DFT results

- Hf₄C₂AsTe (space group P6̄m2): PBEsol incompressibility 169 GPa
- MnBeGeSiAs₄ (space group I4̄): BEEF-vdW mean atomic volume 22.0 Å3/atom
- Pt₂Au₃ (space group R3̄m), +2% biaxial strain parallel to (0001), zero out-of-plane strain: EAM (force field) (remark: without LO-TO splitting) maximum zone-center phonon frequency (no LO-TO splitting) 147 cm^-1
- L10 VIr (space group P4/mmm): r²SCAN a 2.740 Å, lattice constant c 3.636 Å, D_calc 14.79 g/cm^3, avg. NN distance r_NN 2.657 Å; vs expt.: a = 2.77, c = 3.651 Å (diffraction)